Calculated properties

1. alpha-TeO$_{2}$ [P4$_{1}$2$_{1}$2]: DFT-r2SCAN volume 15.1 Å³ per atom [measured: volume = 14.70 Å³/atom (diffraction)]
2. SnNi$_{4}$Sc [F$\bar{4}$3m]: DFT-r2SCAN volume 13.3 Å³ per atom [measured: volume = 13.67 Å³/atom (diffraction)]
3. MnAcO$_{3}$ [Pm$\bar{3}$m]: DFT-r2SCAN volume 12.4 Å³ per atom
4. Ca$_{4}$B$_{6}$O$_{13}$ [I$\bar{4}$3m]: DFT-HSE06 volume 10.7 Å³ per atom